Simulation summary

Task: estimate the r²SCAN result for CO2 (C2) (-3% (001) biaxial strain).
Answer: static dielectric constant 5.2
In the lab, unstrained CO2 (Pa-3) shows a static permittivity of 2.12 (polycrystal, 96% dense, time-domain reflectometry).

Q: What does LAK give for Mg2PbH6 (P4/mmm) (remark: doubtful)?
A: The hole effective mass (harmonic mean over directions) is 1.082 m0.